Calculated properties

| compound | space group | case | method | calculated VBM–CBM gap [eV] | measured |
|---|---|---|---|---|---|
| monoclinic Sn3Si5GeC3 | Cm, monoclinic | - | vdW-DF2 | 0.00 | - |
| monoclinic NaNb3O8 | C2/c, monoclinic | - | r²SCAN+D3(BJ)-ATM | 3.38 | - |
| triclinic ordered YAl0.5In0.5Cl4 | P-1, triclinic | - | DFT-HSE06 | 3.33 | - |
| Ba2PdAuP2 | P-6m2 | at 4 GPa | DFT-r2SCAN | 0.00 | - |
| orthorhombic ordered Cd0.25Zn0.75S | Amm2, orthorhombic | ε_biax = +1.6% in the (001) plane, all other strains zero | DFT-r2SCAN | 2.09 | Cd0.25Zn0.75S (alloy, P63mc): band gap 3.2 eV (film, optical absorption) |
| monoclinic In4SiO8 | C2/m, monoclinic | - | SG4 | 1.17 | - |
| trigonal ordered Mg0.5Zn0.5O | P3m1, trigonal | (0001) in-plane biaxial strain of +1% | TASK | 3.11 | Mg0.5Zn0.5O (alloy): band gap 4.5 eV (film, metastable solid solution) |
| rhombohedral MgPb3S3Se | R3m, rhombohedral | - | optB86b-vdW | 0.26 | - |
| orthorhombic ScNiRh2B2 | Cccm, orthorhombic | - | optB88-vdW | 0.00 | - |
| monoclinic Sn2PtS4Se2 | C2/m, monoclinic | (100) in-plane biaxial strain of +0.5% | HSE06+D3(BJ) | 1.12 | - |
| orthorhombic Nb3B4 | Immm, orthorhombic | - | HSE03 | 0.00 | band gap 0 eV (metallic, no gap) |
| monoclinic ordered Hf0.5Zr0.5Se2 | C2/m, monoclinic | - | HISS | 1.36 | - |
| Sn3S2Se4 | P3m1 | -1% uniaxial strain along [0001] | PBEsol+D3(BJ) | 0.64 | - |
| rhombohedral Ca2PdPt3 | R-3m, rhombohedral | - | DFT-r2SCAN | 0.00 | - |
| tetragonal KZn2AlO4 | I-42m, tetragonal | - | r²SCAN+D4 | 2.49 | - |
| monoclinic ordered AgGaS1.5Te0.5 | C2, monoclinic | (010) in-plane biaxial strain of -1.5% | revPBE0 | 2.63 | - |
| orthorhombic Na2PdPtP2S8 | Fmmm, orthorhombic | - | DFT-HSE06 | 2.17 | - |
| Al7P3AsSb3 | R3m | - | DFT-PBEsol | 0.21 | - |
| rhombohedral BiTlF6 | R-3, rhombohedral | - | DFT-HSE06 | 3.62 | - |
| Cd3ZnSTe3 | R3m | - | DFT-HSE06 | 1.17 | - |
| orthorhombic RuWCN | Pmn21, orthorhombic | - | DFT-HSE06 | 0.00 | - |
| V3Mo5 | P4/mmm | at 8 GPa | HSE12s+SOC | 0.00 | - |
| tetragonal ordered Cd0.2Mg0.8O | I-4m2, tetragonal | - | DFT-r2SCAN | 2.36 | - |
| orthorhombic NbW3CN3 | Amm2, orthorhombic | - | DFT-HSE06 | 0.00 | - |
| MgZn3Te4 | Pmm2 | - | DD-PBE0 | 2.28 | MgZn3Te4 (alloy, F-43m): band gap 2.4 eV (UV-vis-NIR transmittance) |
| hexagonal CsLaO2 | P63/mmc, hexagonal | - | r²SCANh | 4.11 | - |
| orthorhombic ordered Cd0.25Zn0.75Se0.25Te0.75 | Amm2, orthorhombic | ε_biax = +1% in the (010) plane, all other strains zero | PBEsol+D3 | 0.67 | - |
| nine-layer rhombohedral BaRuO3 | - | -3.6% [11-20] uniaxial strain | r²SCAN+SOC | 0.00 | - |
| CuAuAgIn | I-4m2 | - | HISS | 0.00 | - |
| Na2BiOF5 | I4mm | - | DFT-HSE06 | 3.80 | - |
| monoclinic N | C2/c, monoclinic | at p = 2 GPa | PBEsol+D3(BJ) | 6.49 | N2 (Pa-3): optical gap 8.5 eV (film, 6 K, VUV absorption) |
| tetragonal Rb5AgO2Te | P4/mmm, tetragonal | - | DD-PBE0 | 3.59 | - |